{"compound": "LuIn3", "space_group": "Pm-3m", "method": "PET-MAD-S 1.6 (machine-learned potential)", "average volume per atom [Å3/atom]": 23, "experiment": "volume 23.59 Å³/atom (diffraction)"}
{"compound": "Ta2O5", "space_group": "Cmmm, orthorhombic", "system": "+1% uniaxial strain parallel to [010]", "method": "PBE", "energy difference ΔE with respect to the unstrained lattice [meV/atom]": 1.083, "applied uniaxial stress (σ > 0 for tension) [GPa]": 2.457}
{"compound": "ZnMnSSe", "space_group": "R3m, rhombohedral", "method": "PET-OMat-S (machine-learned potential)", "remark": "not the ground state", "compression modulus [GPa]": 69}
{"compound": "LiZnPS4", "space_group": "I-4, tetragonal", "method": "PET-OMat-S (machine-learned potential)", "average volume per atom [Å3/atom]": 22, "experiment": "volume 20.96 Å³/atom (diffraction)"}
{"compound": "Li2V3BiO8", "space_group": "C2/c, monoclinic", "method": "PBE+U", "magnetic moment [μ_B/atom]": 0.0}
{"compound": "RbAsF6", "space_group": "R-3, rhombohedral", "system": "-2.4% uniaxial strain parallel to [0001]", "method": "PBE+D3", "remark": "doubtful: this method may have relaxed the cell to another structure than the given one", "average volume per atom [Å3/atom]": 16}
{"compound": "NiSi2", "space_group": "Fm-3m", "system": "-2.4% uniaxial strain along [001]", "method": "LDA", "remark": "without LO-TO splitting", "ω_max(Γ) [1/cm]": 363}
{"compound": "SnSi2Ge3", "space_group": "I-4m2, tetragonal", "method": "WC", "remark": "doubtful: it includes the strain energy of another functional's geometry", "enthalpy of formation [eV per atom]": 0.1}